Crystal, Space group, System, Method, Remark, Result, measured
Sc5CN4, No. 87, -, r2SCAN+rVV10, -, G-modulus 141 GPa; tensile modulus 345 GPa, -
ReNb(010) surface, No. 65, -, GGA-PBEsol, -, vacuum work function 4.68 eV, -
Cu7Si(111) surface, No. 225, -, r²SCAN, -, specific surface energy 1.43 J m⁻², -
Ir2FeTh(100) surface, No. 123, -, r²SCAN, -, specific surface energy 1.29 J m⁻², -
wurtzite-kesterite ZnCu2SiS4, -, -, r²SCAN, -, electronic contribution to the dielectric constant from r2SCAN 6.76, -
Mo3P, No. 121, -, r²SCAN, -, density 9.16 g/cm³; energy of cohesion 5.43 eV atom⁻¹; electronic density of states at the Fermi level N(EF) 0.705 per eV per atom, density 9.07 g/cm³ (tetragonal)
Sc8C4N, R-3m, interstitial Ni, r²SCAN, "with one C atom pushed out of its site, with the framework broken", binding energy Eb of one inserted Ni atom -0.84 eV, -
Sr2CaWO6, P21/c, -, r²SCAN, -, magnetic moment per atom 0.00 μ_B/atom, -
Mn2FeSn3, Cmmm, (001) surface, r²SCAN, "on the Mn2FeSn side of (001), next to Fe and Mn", r2SCAN energy of CO2 fragments coadsorbed on neighboring sites -1.42 eV, -
Ga3Ti2Zr3, No. 193, -, r2SCAN+rVV10, -, density 6.49 g/cm³; decomposition energy ΔEd (compound minus competing phases) -9 meV per atom; energy of cohesion 5.21 eV atom⁻¹; electronic density of states at the Fermi level N(EF) 0.63 per eV per atom, -
RbCa2As5, Cmc21, interstitial H, "the study of a defect (r2SCAN+rVV10, against HSE06's band edges)", -, "defect formation energy (DFE) with EF at the center of the band gap, under defect-favoring growth conditions 1.19 eV", -
Ga3Dy, No. 166, -, r²SCAN, -, ΔEf -0.58 eV atom⁻¹, -
Mo2O11P2, No. 62, -, r2SCAN+U, -, magnetic moment per atom 0.00 μ_B/atom, -
Pd6NaAs4, No. 187, -, r²SCAN, -, ΔEf -0.42 eV atom⁻¹, -
Ti2Ge, No. 194, -, r²SCAN, -, G-modulus 83 GPa; tensile modulus 207 GPa, -
TaLa6O12, No. 148, -, r2SCAN+rVV10, -, V/N 15.9 Å³/atom, -
AcAlO3, Pm-3m, -, r²SCAN, -, density 8.70 g/cm³; decomposition energy ΔEd (compound minus competing phases) -112 meV per atom; energy of cohesion 6.72 eV atom⁻¹, -
Sc4AgZn3, R-3m, -, r²SCAN, -, G-modulus 45 GPa; tensile modulus 114 GPa, -
fluorite-type CoSi2, No. 225, -, r²SCAN, -, density 5.10 g/cm³; decomposition energy ΔEd (compound minus competing phases) -81 meV per atom; energy of cohesion 5.08 eV atom⁻¹; electronic density of states at the Fermi level N(EF) 0.32 per eV per atom, "density 5 g/cm³ (cubic), cohesive energy 341.1 kcal/mol (latent heat of sublimation)"
MgP4, No. 14, -, r2SCAN+rVV10, -, V/N 19.5 Å³/atom, volume 19.46 Å³/atom (diffraction)
Sr18Co12O35, P1, -, r²SCAN, -, compression modulus 100 GPa, -
Ni6InTe2, I4mm, -, r²SCAN, -, compression modulus 119 GPa, -
MoLa2O5, No. 83, -, r2SCAN+U, -, V/N 15.3 Å³/atom, -
In4Ba3O9, No. 155, -, HSE, -, calculated direct band gap 3.08 eV, -